DFT results

crystal, space group, case, measured, theory, remark, result
Pb₃Nb₂O₈, "R3̄m, rhombohedral", -, -, MACE-MPA-0 (machine-learned potential), -, elastic stiffness c11 87.94 GPa; elastic stiffness c12 61.62 GPa; elastic stiffness c13 70.78 GPa; elastic stiffness c33 179.4 GPa; elastic stiffness c44 -3.20 GPa
Sn₃As₂Se₆, "P3̄1m, trigonal", -, -, SOGGA, -, DOS within ~0.4 eV of EF 0.220 states/eV per atom
Ti₂RuNiP₂, "I4̄2d, tetragonal", -, -, GGA-PBEsol, -, cell volume per atom 14 Å³ per atom
C₄H₁₂I₄N₂, "P1̄, triclinic", -, "volume 14.74 Å³/atom (295 K, diffraction)", PBEsol+D3(BJ), -, cell volume per atom 13 Å³ per atom
MnPd₈, "I4/mmm, tetragonal", FM spin arrangement, -, DFT-LDA, -, magnetic moment per atom 0.5 μ_B/atom
CdHgZn₂S₄, "Aem2, orthorhombic", -, -, Stillinger-Weber (force field), -, cell volume per atom 22 Å³ per atom
Ni5CuAl4, P4/mmm, -, -, PBEsol+DMFT, -, largest paramagnetic-state d-shell local moment at long times 0.062 μB; largest instantaneous d-shell magnetic moment 0.941 μB; quasiparticle mass renormalisation 1.204
Cs₂ScBr₅, "P4/mmm, tetragonal", cell parameters taken from Cs₂ScCl₅, -, HSE, -, mean NN distance 2.871 Å; first-shell ⟨d⟩ at the Br site 2.596 Å
Hf₂PtSe₃Te₃, "Cm, monoclinic", "under uniaxial strain of +1.6% in the [100] direction, other dimensions fixed", -, rev-vdW-DF2, -, calculated minimum vertical band gap 0.396 eV
chalcopyrite CuAlS2, I-42d, -, "a = 5.32, c = 10.43 Å (chalcopyrite, 298 K), density 3.47 g/cm³ (chalcopyrite)", HSE, -, lattice parameter a 5.335 Å; lattice parameter c 10.46 Å; volumetric mass density 3.448 g/cm3; mean NN distance 2.278 Å; smallest first-neighbour distance of copper 2.333 Å; d_max from Cu to its first coordination shell 2.333 Å
TaMo₃, "Immm, orthorhombic", -2% strain applied along the [001] axis, -, r²SCAN, -, d_max from Ta to its first coordination shell 2.782 Å; mean ε_trans 0.663 %
C18H10S4, P-1, -, -, HISS, -, electron effective mass 0.77 m_e
C6N6O3, P21, at 2 GPa, -, r2SCAN+D3(BJ), -, calculated minimum vertical band gap 3.024 eV
SrCd₂N₂, "P3̄m1, trigonal", -, -, WC, -, E_form -0.3 eV per atom
RbNaBi₂Ti₄O₁₂, "Amm2, orthorhombic", cell parameters taken from KNaBi₂Ti₄O₁₂, -, HSE, -, mean NN distance 1.952 Å; mean distance d_avg of the 12 nearest atoms from the Rb site 2.924 Å
WMoPd4, P4/mmm, +4.5% shear strain between [001] and [110], -, GGA-PBEsol, -, reflectivity at 589 nm 57.62 %; n at 589 nm 2.583; imaginary part of the refractive index at 589 nm 3.397; n at 193 nm 0.992; imaginary part of the refractive index at 193 nm 2.272
Pd₅GeP, "P4/mmm, tetragonal", -, -, GGA-PBEsol, -, E_form -0.5 eV per atom
Rb2PbTe2, Ibam, "+1.5% biaxial strain in the (001) plane, other dimensions held", -, GGA-PBEsol, -, orientationally averaged effective hole mass (harmonic average) 1.659 m_e; energy relative to the unstrained structure 2.034 meV per atom; mean in-plane stress σ∥ (positive = tensile) 0.476 GPa
LaMnAl, "Imma, orthorhombic", -, -, r²SCAN, -, DOS within ~0.2 eV of EF 0.714 states/eV per atom; highest spin magnetic moment among all atomic sites 3.755 μB
Mg₃Cd₂HgSe₆, "P3m1, trigonal", under 4 GPa, -, SCAN, -, orientationally averaged effective hole mass (harmonic average) 0.360 m_e
Mo6Ni7, R-3m, +3% uniaxial strain along [1-100], -, GGA-PBEsol, -, calculated band gap Eg 0.0 eV
YAlB₂O₆, "R3̄, rhombohedral", -, -, mBEEF, -, E_form -3.2 eV per atom
Nb₂Co₇, "C2/m, monoclinic", -, -, GGA-PBEsol, -, DOS within ~0.2 eV of EF 1.489 states/eV per atom; DOS spin polarization near EF -45.06 %; highest spin magnetic moment among all atomic sites 0.929 μB
LiSn2Cl5, P1, -, -, HSE12, -, calculated band gap Eg 3.5 eV
Zr3GeAs, Cmcm, -, -, HSE, -, lowest optical phonon frequency at Γ (imaginary shown as negative) 81.18 cm⁻¹
Zr3Se5Te, R3, -4.5% biaxial strain in the (0001) plane, -, GGA-PBEsol, -, DOS within ~0.2 eV of EF 0.220 states/eV per atom
MgSnAs₂, "Cm, monoclinic", -, -, GGA-PBEsol, doubtful: it relaxed to a cell whose proportions differ from the given one's by over 8%, cell volume per atom 28 Å³ per atom
rutile-type ruthenium dioxide, -, strained +2.25% in shear between [100] and [001], -, LDA (VWN), -, DOS within ~0.2 eV of EF 0.596 states/eV per atom
MgHgZnS₃, "Imm2, orthorhombic", -, -, SevenNet-l3i5+D3(BJ) (machine-learned potential), -, E_form -0.8 eV per atom
Cu7Ag, Fm-3m, -, -, DFT-LDA, -, DOS within ~0.2 eV of EF 0.304 states/eV per atom
Li2AgF3, P-3m1, at 1.5 GPa, -, HSE, -, lattice parameter a 2.933 Å; lattice parameter c 8.031 Å; volumetric mass density 4.959 g/cm3; mean NN distance 2.095 Å; smallest first-neighbour distance of fluorine 2.017 Å; d_max from F to its first coordination shell 2.038 Å
ScGa₂N₃, "Amm2, orthorhombic", -, -, MACE-MPA-0 (machine-learned potential), without LO-TO splitting, top zone-centre optical mode 647 cm⁻¹